Task: estimate the PBEsol+DMFT result for NaVI3 (P6_3/mmc) (remark: not the ground state).
Answer: calculated bandgap 2.40 eV

Task: estimate the PBEsol result for Cd2Hg2ZnSTe4 (Cm).
Answer: calculated bandgap 0.00 eV

Task: estimate the HSE06 result for Sc2SbSe (R3m) (on the lattice of Sc2SbTe).
Answer: calculated bandgap 0.00 eV

Q: What does RS-DDH give for CuTaO3 (C2/m)?
A: The calculated bandgap is 3.44 eV.
In experiments on CuTaO3 (R-3c), the band gap is 2.23 eV (powder, diffuse reflectance).

Task: estimate the r²SCAN+D3(BJ) result for Ca2Ti2SnSiO10 (C2) (+2.25% biaxial strain in the (010) plane, other dimensions held).
Answer: calculated bandgap 3.06 eV

Q: What does M05 give for thortveitite-type In2Ge2O7 (C2/m)?
A: The calculated bandgap is 4.79 eV.
Experimentally, it has a band gap of 4.43 eV.

Task: estimate the r²SCAN result for GaSb3Se4Te2 (R3m).
Answer: calculated bandgap 0.00 eV

Q: What does GW (G₀W₀@r²SCAN) give for MgCd2Zn3Te6 (P3m1)?
A: The calculated bandgap is 1.99 eV.

Task: estimate the evGW0@r²SCAN result for Sr2Sb2O2S3 (C2/m) (+2.4% biaxial strain in the (001) plane).
Answer: calculated bandgap 1.91 eV
Experiment gives unstrained Sr2Sb2O2S3 (P21/c) a band gap of 2.44 eV (powder, diffuse reflectance).

Task: estimate the HSE06 result for Ag3TiF7 (Cm).
Answer: calculated bandgap 3.61 eV

Q: What does HSE06 give for Pb3Hf2ZrO9 (P3m1)?
A: The calculated bandgap is 4.19 eV.

Q: What does r²SCAN give for Mn6N (P-31m) (-0.8% biaxial strain in the (0001) plane)?
A: The calculated bandgap is 0.00 eV.

Task: estimate the DD-r²SCANH result for 4H-SnS2 (+2.25% shear strain between [1-100] and [0001]).
Answer: calculated bandgap 2.35 eV
Experiment gives unstrained SnS2 (4-layer polytype, P63mc) a band gap of 2.22 eV (optical absorption).

Task: estimate the r²SCAN+rVV10 result for HfPbSe3Te (P3m1) (+0.8% biaxial strain in the (0001) plane).
Answer: calculated bandgap 0.00 eV

Q: What does WC give for BaRhGe3 (I4mm)?
A: The calculated bandgap is 0.00 eV.

Q: What does HSE06 give for sulvanite-type Cu3VTe4?
A: The calculated bandgap is 1.17 eV.